Simulation summary

| formula | space group | system | functional | result | measured |
|---|---|---|---|---|---|
| gamma-Ti3O5 | C2/c | - | r2SCAN | a-axis lattice constant 10.10 Å; b-axis lattice constant 5.041 Å; cell parameter along the c axis 7.212 Å; D_calc 4.368 g cm⁻³; average nearest-neighbor distance 1.946 Å; conventional unit cell angle β 112.2 degrees | a = 10.115, b = 5.074, c = 7.182 Å (on the paper's own axes), density 4.35 g/cm³ (γ, monoclinic, X-ray density) |
| In2Ga2ZnCuO8 | Pm | +2% uniaxial strain along [010] | r2SCAN | a-axis lattice constant 5.746 Å; b-axis lattice constant 3.431 Å; cell parameter along the c axis 8.517 Å; D_calc 6.336 g cm⁻³; average nearest-neighbor distance 1.972 Å; minimum first-shell distance around O 1.918 Å | - |
| Ti₂Nb₃Ru₅ intermetallic | #123 | under 2.5 GPa pressure | r2SCAN | a-axis lattice constant 3.070 Å; cell parameter along the c axis 15.96 Å; D_calc 9.711 g cm⁻³; average nearest-neighbor distance 2.675 Å; minimum first-shell distance around Ti 2.636 Å; maximum distance from Ti to its first-shell neighbors 2.642 Å | - |
| Ni | #225 | under uniaxial strain of -0.75% in the [111] direction | r2SCAN | a-axis lattice constant 3.473 Å; D_calc 9.305 g cm⁻³; average nearest-neighbor distance 2.448 Å; minimum first-shell distance around Ni 2.448 Å; maximum distance from Ni to its first-shell neighbors 2.464 Å; average Poisson strain 0.177 % | unstrained Ni (cubic, Fm-3m): density 8.9 g/cm³ (293 K); unstrained Ni (fcc, Fm-3m): a = 3.524 Å |